Computed values

Q: What does r2SCAN meta-GGA give for Ti4GeSb7 (Pm)?
A: The computed bandgap energy is 0.0 eV.

Q: What does r2SCAN meta-GGA give for Ti4In2C (I41/amd)?
A: The nearest-neighbour bond length d(Ti–C) is 2.10 Å and the nearest-neighbour bond length d(Ti–In) is 2.92 Å.

In the lab, Sn3(PO4)F3 (R3) shows a size of the birefringence of 0.027 (at 546 nm, polarizing microscope with Berek compensator).
Task: estimate the r2SCAN shifted to the HSE06 gap result for Sn3(PO4)F3 (R3).
Answer: RI (long-wavelength limit) 1.84, high-frequency dielectric constant 3.38, index of refraction n for 589 nm light 1.89, birefringence Δn at long wavelengths 0.005, Δn at 589 nm 0.012 and Abbe value 23

Task: estimate the r2SCAN meta-GGA result for Ca2Pd4AgAs3 (P-4m2).
Answer: spectral extent of optical hyperbolicity 0.00 eV and avg. Im ε_inter for λ from 800 to 2500 nm 26